Simulation summary

TlSrWNbO6 (space group F-43m); PBE; calculated band-gap energy 0.0 eV
Sr2FeMnO6 (space group Fm-3m, No. 225); LDA; DOS within ~0.2 eV of EF 0.415 states/eV per atom; spin polarisation near the Fermi level 44.98 %; maximum spin magnetic moment on a single atom 2.626 μB
Cs2LiSbCl6 (space group P4/mmm); PET-OMat-S (machine-learned potential); isotropic shear modulus μ (Hill approximation) 8.78 GPa; modulus of elasticity (Hill average) 22.14 GPa; elastic constant C11 47.35 GPa; elastic constant C12 10.01 GPa; elastic constant C13 8.61 GPa; elastic constant C33 13.80 GPa
Ag2PdGeO4 (space group I-4m2, No. 119); PBEsol; density ρ 7.931 g/cm^3; mean nearest-neighbor separation 2.024 Å; unit-cell parameter a 4.538 Å; lattice parameter c 9.331 Å; mean distance between the germanium site and the 2 closest atoms 1.791 Å
Ni3Fe2GeO8 (space group P63mc, No. 186); PBE+U; formation enthalpy -1.6 eV atom⁻¹
ordered Zr0.5Ti0.5Te2, two-dimensional (2D) nanosheet; PBEsol; unit-cell parameter a 3.759 Å; b-axis lattice constant 6.598 Å; mean nearest-neighbor separation 2.785 Å; separation of the outermost nuclei along the surface normal 3.608 Å; minimum first-shell coordination distance d_min of Zr 2.856 Å; distance from Zr to its farthest first-shell neighbor 2.863 Å
ordered Sc0.5Ga0.5N (space group P-4m2, No. 115), +1.5% [100] uniaxial strain; revPBE; ΔE vs. the undeformed cell 1.630 meV per atom; σ_uniaxial (tensile > 0) 2.568 GPa
Zn4Sn2SiGeN8 (space group P1), -2% biaxial strain in the (001) plane; PW91; CBM effective mass 0.16 m_e
Zr2HfO6 (space group P-3m1, No. 164); PBE; CBM effective mass 0.91 m_e
LiPbAlP2 (space group Pmmm); LDA; V/N 23 A^3/atom
LaMnSi2 (space group Cmcm, No. 63), under biaxial strain of +3.6% in the (100) plane; RPBE; net magnetic moment μ 0.5 μB per atom; vs expt.: LaMnSi2 (Cmcm): net moment = 0.45 μB/atom (extrapolated to infinite field, at 4.2 K, by magnetic measurements, on a polycrystal)
CaCdF4 (space group P4/mmm, No. 123), using the CaMgF4 cell parameters; rSCAN; calculated band-gap energy 5.2 eV
Pb3S2Se (space group P-3m1); LDA (remark: doubtful: the gap is so narrow that the bands may be crossed or inverted); calculated lowest direct bandgap 0.045 eV
CoPtPdNi (space group Pmmm, No. 47); optB86b-vdW; net magnetic moment μ 0.8 μB per atom
Ge3Sn3N8 (space group P-6); PBE; density ρ 5.535 g/cm^3; mean nearest-neighbor separation 1.918 Å; unit-cell parameter a 8.513 Å; lattice parameter c 3.279 Å; mean distance between the tin site and the 4 closest atoms 2.040 Å
Li4NCl (space group R-3m, No. 166), under biaxial strain of -2% in the (0001) plane; PBEsol; CBM effective mass 0.41 m_e
Sr2TaSnO6 (space group P4/mmm), at 2.5 GPa; PBE (remark: doubtful: the k-mesh, or the interpolation on it, may be too coarse); V/N 14 A^3/atom
CrTaTe4 (space group P-6m2, No. 187); r2SCAN (remark: doubtful: the cells may be in different spin or electronic states, so their differences needn't come from the stated change); DOS within ~0.2 eV of EF 0.733 states/eV per atom
CoPd (space group R-3m, No. 166), +1.5% biaxial strain in (10-10), no Poisson relaxation; PBE; DOS within ~0.2 eV of EF 1.228 states/eV per atom; avg. Fermi velocity vF 3.271 10⁵ m/s; spin polarisation near the Fermi level -76.28 %; maximum spin magnetic moment on a single atom 1.958 μB; ΔE vs. the undeformed cell 7.471 meV per atom; average in-plane stress (tensile positive) 5.743 GPa; vs expt.: unstrained CoPd (alloy, Fm-3m): ordered moment = 2 μB (for Co, neutron diffuse scattering)
RhNi2Ag (space group P3m1, No. 156); PET-OMat-S (machine-learned potential); isotropic shear modulus μ (Hill approximation) 58.66 GPa; modulus of elasticity (Hill average) 157.2 GPa; elastic constant C11 265.8 GPa; elastic constant C12 134.9 GPa; elastic constant C13 101.5 GPa; elastic constant C33 266.6 GPa
WO3 (space group Pm-3m); r2SCAN; bulk modulus K 255 GPa; vs expt.: WO3 (P21/c): bulk modulus = 27 GPa
SnSeTe (space group R3m, No. 160); rev-vdW-DF2; formation enthalpy -0.1 eV atom⁻¹
YCu2InO4 (space group C2/m, No. 12); MACE-MPA-0 (machine-learned potential); formation enthalpy -1.9 eV atom⁻¹
TiSn2S4Se2 (space group P-3m1, No. 164), under biaxial strain of +0.8% in the (0001) plane; PBE+D3(BJ); unit-cell parameter a 3.667 Å; lattice parameter c 17.30 Å; density ρ 4.710 g/cm^3; mean nearest-neighbor separation 2.572 Å; minimum first-shell coordination distance d_min of Sn 2.585 Å; distance from Sn to its farthest first-shell neighbor 2.682 Å